First-principles data

GaIn2AsSb2 in P3m1, 6 GPa / PBE (remark: without LO-TO splitting) / top zone-centre optical mode 230 cm⁻¹
LaCe2O3 in P-3m1 / MS2 (remark: doubtful: it includes the strain energy of another functional's geometry) / formation energy per atom -2.90 eV atom⁻¹
ZnHgCdTe3 in P3m1, under biaxial strain of -3.6% in the (0001) plane / PBEsol (remark: without LO-TO splitting) / top zone-centre optical mode 185 cm⁻¹
ordered Ge0.9Si0.1 in R3m, under biaxial strain of -2.4% in the (0001) plane / GFN1-xTB (tight binding) / V/N 23.4 Å^3/atom
ZrSiS in P4/nmm, under biaxial strain of +1.6% in the (110) plane / PW91 (remark: without LO-TO splitting) / top zone-centre optical mode 353 cm⁻¹; vs measured: unstrained ZrSiS (tetragonal PbFCl-type, P4/nmm): highest zone-centre phonon 347 cm⁻¹ (single crystal, 300 K, Raman spectroscopy)
ZrNb5N6 in P-3m1, using the Hf5ZrN6 cell parameters / LDA / DOS near EF (about ±0.4 eV) 0.503 states/eV per atom
tetragonal BaO2 in I4/mmm / PBE / direction-averaged hole mass mh (harmonic mean) 2.898 m_e
Bi2Te3, sheet, +2% biaxial strain in its plane / PBE+D3(BJ) / lowest ω_opt(Γ) (< 0 if imaginary) 40.04 cm⁻¹
NiIrRu2 in P2/m, 5 GPa / PBEsol / longest Ni bond length in the first coordination shell 2.641 Å / volumetric strain -1.475 %
ZrGeSi2O8 in P3m1 / r2SCAN / theoretical band gap 4.80 eV
GeS2, freestanding sheet / PBE+SOC / direction-averaged hole mass mh (harmonic mean) 0.688 m_e
HfO2 in Pca21, +1% uniaxial strain along [100] / LDA (remark: doubtful: the k-points may have missed a band edge, or a crossing of bands) / theoretical band gap 4.31 eV; vs measured: HfO2 (phase not stated): band gap 5.6 eV (approximate, gate dielectric)
TaZr2N3 in P-3m1 / PBE / DOS near EF (about ±0.2 eV) 0.375 states/eV per atom
ordered SnS0.5Se1.5, freestanding sheet / RPBE / theoretical direct gap Eg,dir 1.001 eV
CuZnGaSb2 in Pmmm / r2SCAN / theoretical band gap 0.00 eV
Pd5La in P6/mmm, under biaxial strain of +1.5% in the (0001) plane / r2SCAN / V/N 18.8 Å^3/atom; vs measured: unstrained Pd5La (P6/mmm): volume 17.97 Å³/atom (diffraction)